First-principles data

With GGA-PBEsol, we obtain for orthorhombic ordered Ga0.75Al0.25P (Amm2) (at a pressure of 3 GPa) a calculated Eg of 1.39 eV.

With PBE+D3(BJ), we obtain for trigonal SiSSe (P3m1) a calculated Eg of 0.58 eV.

Calculations on tetragonal barium zirconium oxide (I4/mcm) (at the lattice parameters of SrZrO3) with GGA-PBE yield a calculated Eg of 3.37 eV. As measured, unstrained BaZrO3 (cubic perovskite, Pm-3m) has a band gap of 5.33 eV.

Calculations on hexagonal scandium(III) nitride (P63/mmc) (ε_biax = +0.75% in the (0001) plane) with DFT-LDA yield a calculated Eg of 0.27 eV. Experiment gives unstrained ScN (Fm-3m) a band gap of 0.9 eV.

With HSE, we obtain for rhombohedral ordered In0.4Ga0.4Al0.2As (R3m) (ordered R3m structure with 43% unlike-atom pairs) a calculated Eg of 0.83 eV.

Calculations on monoclinic Ga7P4Sb3 (Cm) with GGA-PBE (remark: doubtful: the gap is so narrow that the bands may be crossed or inverted) yield a calculated Eg of 0.11 eV.

Calculations on orthorhombic Ga2AlSb3 (Imm2) (at a pressure of 6 GPa) with PBE0@PBE yield a calculated Eg of 1.95 eV.

Calculations on Ba2TiSnO6 (P4mm) (on the lattice of Pb2TiSnO6) with HSEsol yield a calculated Eg of 2.86 eV.

With GGA-PBE, we obtain for tetragonal ordered InSb0.5As0.5 (P-4m2) (at a pressure of 2 GPa) a calculated Eg of 0.00 eV. Measurements on InSb0.5As0.5 (alloy, zinc blende, F-43m) find a band gap of 0.11 eV (film, 5 K, magneto-infrared transmission).

Calculations on cubic Li3Pb (Fm-3m) with revPBE+D3(BJ) yield a calculated Eg of 0.00 eV.

Calculations on triclinic MgTiS3 (P1) with HSE yield a calculated Eg of 0.95 eV.

With PW91, we obtain for an isolated sheet of germanium(II) selenide a calculated Eg of 1.29 eV.

With HSE03, we obtain for orthorhombic lanthanum lutetium oxide (Pnma) a calculated Eg of 6.11 eV. In the lab, it shows an optical gap of 5.6 eV (perovskite).

Calculations on B2 rhodium aluminide (Pm-3m) with r²SCAN yield a calculated Eg of 0.00 eV.

With GW (G₀W₀@PBE), we obtain for trigonal ScGe2SbSe5 (P3m1) a calculated Eg of 0.89 eV.

With vdW-DF-C09, we obtain for monoclinic PtPdNi2Ge4 (Pm) (uniaxial [001] strain of -1%) a calculated Eg of 0.00 eV.

With GGA-PBE, we obtain for LaIr3 (R-3m) (+0.8% biaxial strain in the (0001) plane) a calculated Eg of 0.00 eV. Measurements on unstrained LaIr3 (R-3m) find a band gap of 0 eV (a metal, no gap).

With r2SCAN+SOC, we obtain for Y2CuGa8 (P4/mmm) a calculated Eg of 0.00 eV.

With GGA-PBEsol, we obtain for TiRuO3 (R3c) a calculated Eg of 0.32 eV.

With r²SCAN, we obtain for tetragonal CrMoO6 (P4mm) a calculated Eg of 0.00 eV.

With HSE06@PBE, we obtain for Ge2SSe (Pmn21) (-1.2% biaxial strain in the (010) plane) a calculated Eg of 1.02 eV. Experimentally, unstrained Ge2SSe (alloy, Pnma) has a band gap of 1.38 eV (polarised absorption and photoreflectance).

With TPSS, we obtain for orthorhombic InGaAsN (I212121) a calculated Eg of 0.00 eV.

Calculations on InBiCr2O6 (R3) with HSE yield a calculated Eg of 2.86 eV.

With PBE+D3(BJ), we obtain for 3R-molybdenum(IV) sulfide (uniaxial [11-20] strain of +1.6%) a calculated Eg of 0.73 eV.

Calculations on trigonal B6NP3Sb2 (P3m1) with r²SCAN yield a calculated Eg of 0.00 eV.

With GW (G₀W₀@PBE), we obtain for alpha-zirconium chloronitride a calculated Eg of 2.96 eV. Experimentally, ZrNCl (R-3m) has a band gap of 3.0 eV.

Calculations on cubic Sr2CrPbO6 (Fm-3m) with GGA-PBEsol yield a calculated Eg of 0.00 eV.

Calculations on monoclinic ordered Zr0.5Ti0.5Si0.5Ge0.5 (Pm) (ε_biax = +1.5% in the (001) plane) with GGA-PBE yield a calculated Eg of 0.00 eV.

With r2SCANh, we obtain for tetragonal strontium titanium oxide (P4mm) (at a pressure of 10 GPa) a calculated Eg of 3.19 eV. As measured, SrTiO3 (Pm-3m) at ambient pressure has a band gap of 3.2 eV (298 K).

Calculations on an isolated sheet of arsenic(III) telluride (uniaxially strained by +0.75% along a shortest lattice vector) with PBEsol+D3(BJ) yield a calculated Eg of 0.58 eV.

With GGA-PBEsol, we obtain for tetragonal EuZn2Ge2 (P4/nmm) (ε_biax = +4.5% in the (110) plane, all other strains zero) a calculated Eg of 0.00 eV.

Calculations on cubic ordered Sn0.25Si0.75C (P-43m) with HSE06@PBE yield a calculated Eg of 2.48 eV.